Computed values

1. AgH4MoNS4 (I-4): HSE06+D3 volume per atom 16.6 Å3/atom
2. ZnHg<sub>2</sub>CdTe<sub>2</sub>S<sub>2</sub> (#38): GGA-PBEsol volume per atom 27.9 Å3/atom
3. Cs2Sb2OTe3 (P1): MACE-MPA-0 (machine-learned potential) volume per atom 43.7 Å3/atom
4. WAlSe3S (Amm2): SOGGA volume per atom 20.8 Å3/atom
5. PdF4 (Fdd2), +1.6% biaxial strain in the (001) plane: MACE-MPA-0+D3(BJ) (machine-learned potential) volume per atom 13.6 Å3/atom [expt.: unstrained PdF4 (Fdd2): volume 12.57 Å³/atom (diffraction)]
6. PtLi<sub>5</sub> (#189): TPSS volume per atom 15.4 Å3/atom
7. MoW<sub>5</sub> (#65): GGA-PBEsol volume per atom 15.6 Å3/atom
8. ZnSiSb<sub>2</sub> (#122), +0.5% (100) biaxial strain: r²SCAN volume per atom 27.6 Å3/atom
9. CdCu<sub>4</sub>Sc (#216), +2.4% (110) biaxial strain: PET-MAD-S 1.6 (machine-learned potential) volume per atom 14.6 Å3/atom
10. orthorhombic ordered Al0.5In0.25Ga0.25As0.25Sb0.75 (Amm2, no. 38): r²SCAN volume per atom 29.1 Å3/atom
11. AlGaPBi (#9): MACE-MPA-0 (machine-learned potential) volume per atom 26.3 Å3/atom
12. Ag2Zn (I4/mmm): HSE volume per atom 16.6 Å3/atom